We ran DFT-PBEsol on HfN6Ti5 (P2/m) (-1.2% (001) biaxial strain) and found that its volume is 9.5 Å³/atom.
When O4PtW (P2/c) is calculated with DFT-PBE, the volume is 12.1 Å³/atom.
We ran MACE-MPA-0 (machine-learned potential) on Ca2O6SnTi (Amm2) and found that its volume is 13.0 Å³/atom.
When Ca2InO6Sb (P4/mmm) is calculated with DFT-PBEsol, the volume is 13.3 Å³/atom.
When Cd2AsCl (R3m) is calculated with PBE+D3(BJ), the volume is 29.2 Å³/atom.
We ran PET-MAD-S 1.6+D3(BJ) (machine-learned potential) on PbSnP2 (R3m) (+4.5% biaxial strain in the (0001) plane) and found that its volume is 32.9 Å³/atom.
When In4P3Sb (Amm2) is calculated with DFT-r2SCAN, the volume is 28.0 Å³/atom.
When SnGe2N4 (P21/m) (-0.5% biaxial strain in the (100) plane) is calculated with MACE-MPA-0 (machine-learned potential), the volume is 14.0 Å³/atom.
We ran DFT-PBEsol on In2LaLuO6 (R32) and found that its volume is 13.4 Å³/atom.
When AuBe (R-3m) is calculated with DFT-PBE, the volume is 13.5 Å³/atom. In experiments on AuBe (P213), the volume is 12.71 Å³/atom (diffraction).
When B4Mn (Immm) (FM state) is calculated with DFT-PBEsol, the volume is 7.2 Å³/atom. In experiments on B4Mn (C2/m), the volume is 7.33 Å³/atom (diffraction).
When K4O4Pb (P-1) (pressurized to 1 GPa) is calculated with PET-OMAD-S (machine-learned potential), the volume is 20.1 Å³/atom. Experiment gives K4O4Pb (P-1) at ambient pressure a volume of 20.79 Å³/atom (diffraction).
We ran PBE+U on As2EuRh (Pnma) and found that its volume is 21.8 Å³/atom.
We ran DFT-PBEsol on Ge5Si (P3m1) (+2.25% (11-20) biaxial strain) and found that its volume is 23.1 Å³/atom.
When alpha-B6O is calculated with r2SCAN+rVV10, the volume is 7.3 Å³/atom. In experiments on it, the volume is 7.37 Å³/atom (diffraction).
When BeLa2Sb2Te (P-6m2) is calculated with DFT-PBE, the volume is 39.1 Å³/atom.